Simulation summary

[r2SCAN+SOC] (11-20) Ta2NbWC4 surface [R3m], 7.8 Å thick: computed bandgap energy = 0.0 eV
[N12] (0 0 1) Pt6Ni2Al surface [C2/m], 7.7 Å thick: computed bandgap energy = 0.0 eV
[MS-PBEl] RhPdO2 [R-3m], (10-10) surface, 5.2 Å film: computed bandgap energy = 0.0 eV; vs experimental value: bulk RhPdO2 (R-3m): band gap 0 eV (metallic, no gap)
[DFT (r2SCAN)] (0 0 1) SrAg2Te2 surface [C2/c], 6.8 Å thick: computed bandgap energy = 1.4 eV
[HSE06+D3] In8TeS2Se5 [Pm], sheet, 1 layer: computed bandgap energy = 2.4 eV
[hybrid DFT (HSE06)] Ag2SnGeSi2P6 [P1] (remark: doubtful): computed bandgap energy = 0.4 eV
[r2SCAN+rVV10] Co3Ga4 [R-3m]: computed bandgap energy = 0.0 eV
[DFT (PBEsol)] HfTi3O8 [Immm]: computed bandgap energy = 2.0 eV